perovskite SrFeO3, vanadium on the Fe site, 1 in 7
functional: DFT-r2SCAN
lattice constant a: 3.836 Å
mean distance between the dopant and its 6 nearest neighbours: 1.875 Å
change in cell volume per atom: 0.715 %

β-Ga2Se3 [Cc], Cl substituting for Se (site 2 of 3), 1 in 30
functional: DFT-r2SCAN
lattice constant a: 6.732 Å
b-axis length: 11.84 Å
unit-cell parameter c: 6.701 Å
mean distance between the dopant and its 3 nearest neighbours: 2.550 Å
change in cell volume per atom: 1.005 %

Y3CoTe (yttrium cobalt telluride) [P2_1/m]
functional: DFT-r2SCAN
lattice constant a: 8.148 Å
b-axis length: 3.901 Å
unit-cell parameter c: 8.513 Å
density ρ: 5.785 g/cm^3
⟨d_NN⟩: 2.858 Å
∠(a, c) of the conventional cell: 105.9 degrees

La2Ni2GeAs [P-6m2], In on the Ge site, 1 in 4
functional: DFT-r2SCAN
lattice constant a: 4.185 Å
unit-cell parameter c: 8.424 Å
mean distance between the dopant and its 3 nearest neighbours: 2.562 Å
change in cell volume per atom: 1.835 %

Ag3MnP2O8 [P-1]
functional: DFT-HSE06
lattice constant a: 4.795 Å
b-axis length: 5.241 Å
unit-cell parameter c: 7.647 Å

Sr2IrAuC (strontium iridium gold carbide) [P4/mmm], K on the Sr site, 1 in 12
functional: DFT-r2SCAN
lattice constant a: 5.512 Å
unit-cell parameter c: 3.830 Å
mean distance between the dopant and its 2 nearest neighbours: 2.853 Å
change in cell volume per atom: 0.738 %

Ca5As4P4 [C2/m], Sn on the As site, 1 in 8
functional: DFT-r2SCAN
lattice constant a: 7.051 Å
b-axis length: 12.26 Å
unit-cell parameter c: 7.734 Å
mean shortest interatomic distance from the doping site: 2.512 Å
change in cell volume per atom: 2.195 %

SrRh2 [P63/mmc], Ag substituting for Rh (site 1 of 2), 12.5% Ag
functional: DFT-r2SCAN
lattice constant a: 5.455 Å
unit-cell parameter c: 9.070 Å
mean distance between the dopant and its 6 nearest neighbours: 2.847 Å
change in cell volume per atom: 2.801 %

Cs3RbK2Sb2 (cesium rubidium potassium antimonide) [P3m1], Ca on the K site (site 1 of 2), 1 in 8
functional: DFT-r2SCAN
lattice constant a: 6.160 Å
unit-cell parameter c: 12.06 Å
mean distance between the dopant and its 3 nearest neighbours: 3.338 Å
change in cell volume per atom: -0.957 %

Fe13Si3 (iron silicide) [Pm-3m], Os on the Fe site (site 3 of 4), 1 in 26
functional: DFT-PBEsol
lattice constant a: 5.562 Å
mean distance between the dopant and its 8 nearest neighbours: 2.438 Å
change in cell volume per atom: 1.183 %

La-Pt-Pd-Ga compound La2Pt4PdGa3 [C222], Zn on the Ga site (8-fold site), 1 in 9
functional: DFT-r2SCAN
lattice constant a: 5.828 Å
b-axis length: 5.871 Å
unit-cell parameter c: 11.33 Å
mean distance between the dopant and its 8 nearest neighbours: 2.783 Å
change in cell volume per atom: -0.173 %

Mg2GeSiN4 [Pmn2_1], In on the Si site, 1 in 4
functional: DFT-r2SCAN
lattice constant a: 6.203 Å
b-axis length: 5.774 Å
unit-cell parameter c: 5.170 Å
mean distance between the dopant and its 4 nearest neighbours: 2.116 Å
change in cell volume per atom: 4.121 %

Ca2Cu4Si3P [P4mm], C on the P site, 1 in 4
functional: DFT-r2SCAN
lattice constant a: 3.992 Å
unit-cell parameter c: 9.760 Å
mean distance between the dopant and its 5 nearest neighbours: 2.165 Å
change in cell volume per atom: -1.793 %

Ba-Pt-Sn compound BaPtSn3 [I4mm]
functional: DFT-r2SCAN
lattice constant a: 4.934 Å
unit-cell parameter c: 11.15 Å
experiment: a = 4.85 Å (single crystal, single-crystal X-ray diffraction)

Ba3FeSn2O9 (barium iron tin oxide) [P-3m1], Ca on the Ba site (site 2 of 2), 1 in 9
functional: DFT-r2SCAN
lattice constant a: 5.732 Å
unit-cell parameter c: 7.044 Å
mean distance between the dopant and its 12 nearest neighbours: 2.814 Å
change in cell volume per atom: -1.035 %

ordered Sb2Se1.5Te1.5 [Cm], P on the Te site (site 2 of 3), 1 in 9
functional: rVV10
lattice constant a: 7.337 Å
b-axis length: 4.214 Å
unit-cell parameter c: 19.84 Å
mean distance between the dopant and its 3 nearest neighbours: 2.666 Å
change in cell volume per atom: -1.820 %

V2Mo2Ge3Si5 [Amm2]
functional: DFT-r2SCAN
lattice constant a: 9.095 Å
b-axis length: 4.550 Å
unit-cell parameter c: 7.919 Å

L10 TiAl, Ru on the Ti site, 25% Ru
functional: DFT-r2SCAN
lattice constant a: 2.733 Å
unit-cell parameter c: 4.105 Å
mean distance between the dopant and its 12 nearest neighbours: 2.790 Å
change in cell volume per atom: -4.513 %

RbSbTe2 [R3m]
functional: DFT-PBEsol
lattice constant a: 4.442 Å
unit-cell parameter c: 25.55 Å

Nb3Au2 [I4/mmm]
functional: DFT-r2SCAN
lattice constant a: 3.402 Å
unit-cell parameter c: 15.28 Å
experiment: a = 3.38, c = 15.18 Å (diffraction)

Sr-Mg-Zn compound SrMg5Zn2 [Immm]
functional: DFT-r2SCAN
lattice constant a: 4.276 Å
b-axis length: 8.296 Å
unit-cell parameter c: 10.73 Å

ordered GaAs0.5Sb0.5 [P1], Sn on the Ga site (site 4 of 4), 1 in 16
functional: DFT-r2SCAN
lattice constant a: 4.216 Å
b-axis length: 7.242 Å
unit-cell parameter c: 7.310 Å
mean distance between the dopant and its 4 nearest neighbours: 2.757 Å
change in cell volume per atom: 2.438 %

Ti2ZnN MAX phase, Hg on the Zn site, 25% Hg
functional: DFT-r2SCAN
lattice constant a: 3.026 Å
unit-cell parameter c: 13.42 Å
mean distance between the dopant and its 12 nearest neighbours: 2.987 Å
change in cell volume per atom: 2.219 %

Ag2In2SeTe3 [C2], Sn substituting for In, 1 in 8
functional: DFT-r2SCAN
lattice constant a: 14.15 Å
b-axis length: 6.449 Å
unit-cell parameter c: 6.427 Å
mean distance between the dopant and its 4 nearest neighbours: 2.869 Å
change in cell volume per atom: 0.800 %

InGa2AlSb4 (indium gallium aluminum antimonide) [P-42m]
functional: DFT-r2SCAN
lattice constant a: 6.245 Å
unit-cell parameter c: 6.259 Å

anti-CdI2-type Ta2C, Re on the Ta site, 1 in 18
functional: DFT-r2SCAN
lattice constant a: 3.103 Å
unit-cell parameter c: 4.915 Å
mean distance between the dopant and its 3 nearest neighbours: 2.147 Å
change in cell volume per atom: -0.986 %

Cd2Sn2PAs3 [C2]
functional: DFT-r2SCAN
lattice constant a: 13.35 Å
b-axis length: 6.104 Å
unit-cell parameter c: 6.074 Å
density ρ: 5.395 g/cm^3
⟨d_NN⟩: 2.578 Å
∠(a, c) of the conventional cell: 116.8 degrees

Na4NpO5 (sodium neptunium oxide) [I4/m], F on the O site (6-fold site), 1 in 15
functional: DFT-PBEsol
lattice constant a: 7.483 Å
unit-cell parameter c: 4.674 Å
mean distance between the dopant and its 6 nearest neighbours: 2.431 Å
change in cell volume per atom: 0.654 %

Ti-Nb-Mn compound TiNb2Mn3 [P4/mmm]
functional: DFT-PBEsol
lattice constant a: 3.000 Å
unit-cell parameter c: 8.978 Å
density ρ: 8.190 g/cm^3
⟨d_NN⟩: 2.591 Å
average nearest-neighbor distance around Nb (CN = 8): 2.601 Å

B2 TiRu, Cu on the Ti site, 12.5% Cu
functional: DFT-r2SCAN
lattice constant a: 3.050 Å
mean distance between the dopant and its 8 nearest neighbours: 2.655 Å
change in cell volume per atom: -1.586 %

L12 TiIr3
functional: DFT-PBEsol
lattice constant a: 3.833 Å
experiment: a = 3.85 Å (AuCu3 type)

Ti-W compound Ti2W5 [Fmmm], Zr on the Ti site, 25% Zr
functional: DFT-r2SCAN
lattice constant a: 3.179 Å
b-axis length: 4.530 Å
unit-cell parameter c: 31.75 Å
mean distance between the dopant and its 8 nearest neighbours: 2.816 Å
change in cell volume per atom: 1.965 %